DFT results

Crystal, Symmetry, Case, Functional, Remark, Result, expt.
CdAgCl3, No. 162, on the lattice of MgAgCl3, GW (G0W0@r2SCAN), -, calculated E_g 4.31 eV, -
TlIn3P2Bi2, No. 5, -, r²SCAN, -, mean In–neighbor distance (4 nearest neighbors) 2.744 Å; mean Tl–neighbor distance (4 nearest neighbors) 2.803 Å, -
AlTaO4, No. 12, -, rVV10, -, calculated E_g 4.21 eV, -
MgZn2O3, No. 119, at 8 GPa, AM05, -, volume per atom 11.3 Å³/atom, -
Ga2SiSe, No. 122, +1% biaxial strain in the (100) plane, GGA-PBEsol, without LO-TO splitting, highest phonon wavenumber at q = 0 (without LO–TO splitting) 399 cm^-1, -
Cu3AsTe2Se2, No. 5, +2% uniaxial strain along [001], r2SCAN+SOC, -, calculated E_g 0.00 eV, -
Ba2InPO6, No. 225, +2.25% biaxial strain in the (001) plane, HSE06, -, volume per atom 12.6 Å³/atom, -
Be3Zn2Se2Te3, No. 160, -, TM, doubtful: it includes the strain energy of another functional's geometry, formation energy from the elements -0.42 eV per atom, -
Ca2IrCuN2, No. 47, -, r²SCAN, without LO-TO splitting, highest phonon wavenumber at q = 0 (without LO–TO splitting) 937 cm^-1, -
Mo2RuRh3Si2, No. 107, -, r²SCAN, -, average DOS within approximately ±0.2 eV of the Fermi level 0.453 states/eV per atom, -
In2SnI4, No. 12, at 1.5 GPa, PET-OMAD-S (machine-learned potential), -, volume per atom 34.0 Å³/atom, -
Ba3Hf2SnO9, P-3m1, -, GGA-PBEsol, without LO-TO splitting, highest phonon wavenumber at q = 0 (without LO–TO splitting) 791 cm^-1, -
Ni2AuAl, No. 123, -, GGA-PBEsol, -, formation energy from the elements -0.41 eV per atom, -
WAlO4, Cmmm, -4.5% uniaxial strain along [001], GGA-PBEsol, -, volume per atom 9.7 Å³/atom, unstrained WAlO4 (C2/m): volume 9.78 Å³/atom (diffraction)
Cu5InP, No. 123, -, AM05, -, average DOS within approximately ±0.2 eV of the Fermi level 0.273 states/eV per atom, -
MnNbAl, No. 194, on the lattice of TiNbAl, PBEsol+DMFT, -, largest lasting magnetic moment of any d shell in the paramagnetic regime 2.729 μB; largest equal-time local magnetic moment of any d shell 3.127 μB, -
CuAgGaAlO4, I-4, -, r²SCAN, -, average DOS within approximately ±0.4 eV of the Fermi level 0.490 states/eV per atom; highest phonon frequency at q = 0 for the cell used in the calculation 757.0 cm^-1, -
CsMgCl3, No. 221, on the lattice of CsCdCl3, HSE06, -, calculated lowest direct band-gap energy E_dir 5.085 eV, unstrained CsMgCl3 (P63/mmc): band gap 8.5 eV
K2NaRhH6, P-3m1, -, BLYP, -, total (electronic + ionic) dielectric constant 6.2, -
SrZnInSi2, Imm2, -, PET-OMAD-S (machine-learned potential), -, softest optical mode frequency at q = 0 (negative if unstable) 66.02 cm^-1, -
half-Heusler TiPtGe, -, +2% uniaxial strain along [001], r²SCAN, -, ΔE vs. the undeformed cell 2.544 meV/atom; uniaxial normal stress (compression negative) 2.374 GPa, -
HfTaAg, No. 129, -, MACE-MPA-0 (machine-learned potential), -, incompressibility 124 GPa, -
RuB, No. 71, -, RPA@r2SCAN, -, formation energy from the elements -0.28 eV per atom, -
IrGaGe, No. 216, -, r²SCAN, -, formation energy from the elements -0.30 eV per atom, -